Zr4TiC4 in I4/m by r2SCAN → electronic DOS in a window of about ±0.2 eV centered on the Fermi energy 0.284 states/eV per atom, shear modulus (VRH average) 137.2 GPa, modulus of elasticity (Hill average) 330.3 GPa, C11 363.5 GPa, C12 93.68 GPa, C13 85.33 GPa
B₃Ti₂Zr₂ in C2/m, monoclinic by PBEsol → atomic volume 14 Å^3/atom
Al₃Cd₂ in P3̄m1, trigonal by r2SCAN → density 4.769 g/cm³, mean NN distance 2.770 Å, lattice constant a 4.407 Å, length of lattice vector c 6.330 Å, average nearest-neighbor distance at the 8-coordinate Cd site 2.887 Å
BeLi₂Se₄Sn in I4̄, tetragonal, 1.5 GPa by SG4 → harmonic average of the effective mass of holes over crystal directions 0.517 m₀
FeSi₂Ti₂ in C2/m, monoclinic, (001) in-plane biaxial strain of -2% by r2SCAN → lattice constant a 9.136 Å, b lattice parameter 3.694 Å, length of lattice vector c 8.960 Å, density 5.128 g/cm³, mean NN distance 2.352 Å, min. Fe–1NN distance 2.165 Å
CuGe₂P₃ in Imm2, orthorhombic by PBEsol → atomic volume 19 Å^3/atom
9R-SZn in R3m, rhombohedral by PET-MAD-S 1.6+D3(BJ) (machine-learned potential) → atomic volume 19 Å^3/atom; vs expt.: SZn (P63mc): volume = 19.81 Å³/atom (diffraction)
C₁₄H₁₆Ag₂N₆O₈ in P1̄, triclinic by r²SCAN+D3(BJ) → atomic volume 10 Å^3/atom; vs expt.: volume = 9.93 Å³/atom (173 K, diffraction)